Simulation summary

PET-MAD-S 1.6 (machine-learned potential) gives cubic Fr2RbLuF6 (Fm-3m, no. 225) an energy of formation of -3.55 eV/atom. PET-OMat-S (machine-learned potential) gives the He_i^× defect in tetragonal Ba2ZrS2Te2 (I4/mmm, no. 139) (35-atom cell, chemical potentials of the pure elements) a defect formation energy of 0.31 eV. SevenNet-0 (machine-learned potential) predicts that orthorhombic RbKAu2S2 (Amm2, no. 38) has an energy of formation of -0.78 eV/atom. optPBE-vdW predicts that a hexagonal FeB2(10-10) slab (P63/mmc, no. 194) (t_film = 4.8 Å) has a net moment of 0.17 μB/atom. HISS gives a cubic ZnPo(110) slab (F-43m, no. 216) (t_film = 11.1 Å) an electron affinity of 3.73 eV. DFT-HSE06 gives the (100) surface of CaSc2Zn9 (C2/m) (12.8 Å film) a work function of 3.86 eV. DFT-r2SCAN predicts that a neutral Cu-on-Ni antisite in CoNiCu2 (R3m) (36-atom cell, from the pure elements) (remark: doubtful: it includes the strain energy of another functional's geometry) has a defect formation energy of 0.24 eV. PET-OMat-S (machine-learned potential) gives tetragonal MnFe2ZnN (P4/mmm, no. 123) a shear modulus (Hill average) of 60.21 GPa, a Young's modulus (Hill average) of 149.7 GPa, an elastic constant C11 of 218.2 GPa, an elastic constant C12 of 63.67 GPa, an elastic constant C13 of 41.16 GPa and an elastic constant C33 of 160.2 GPa. DFT-PBEsol gives a monoclinic MnSe2O5(001) slab (C2/c, no. 15) (t_film = 10.2 Å) an ionization energy of 4.47 eV. DFT-PBEsol gives the V_Cd^× defect (site 6 of 6) in monoclinic Cd3ZnS4 (Pm, no. 6) (32-atom cell, chemical potentials of the pure elements) a defect formation energy of 3.86 eV. DFT-r2SCAN predicts that the Ta_Zn^× defect in tetragonal TaIrRhZn (I-4m2, no. 119) (32-atom cell, chemical potentials of the pure elements) has a defect formation energy of 0.95 eV. DFT (LDA) predicts that trigonal Ga2Al10SiAs5Sb6 (P3m1, no. 156) (intermediate pair configuration) (remark: doubtful: it includes the strain energy of another functional's geometry) has an interaction energy of the pair (negative for attraction) of -0.021 eV. DFT-r2SCAN predicts that the S_O defect (site 2 of 2) in rhombohedral Ca3WO6 (R-3, no. 148) (1 out of 24) has a calculated widest gap near the Fermi level of 2.913 eV and a calculated gap between filled and empty levels of 2.913 eV. In experiments on undoped Ca3WO6 (P21/c), the band gap is 3.6 eV (powder, diffuse reflectance). BEEF-vdW predicts that a two-dimensional (2D) nanosheet of monoclinic Hf3Ta2Se10 (C2/m, no. 12) (2-layer-thick film) has a work function of 5.40 eV. WC gives a sheet of Pt2SSe3 (remark: doubtful) an electron affinity of 4.65 eV. r²SCAN+rVV10 gives the Fe_Sb defect (site 2 of 4) in rhombohedral Sb4Te3 (R-3m, no. 166) (1 out of 32) a substitution energy of 0.40 eV.